Computed values

When rutile GeO2 is calculated with r2SCAN, the E_form is -1.8 eV atom⁻¹. In the lab, GeO2 (P42/mnm) shows a formation enthalpy of -580.1 kJ/mol (298.15 K).
We ran r2SCAN+rVV10 on YbB12 (Fm-3m) and found that its E_form is -0.2 eV atom⁻¹.
When michenerite (BiPdTe) is calculated with r2SCAN, the E_form is -0.3 eV atom⁻¹.
We ran r2SCAN on monoclinic SbB3O6 (No. 5) and found that its E_form is -2.3 eV atom⁻¹.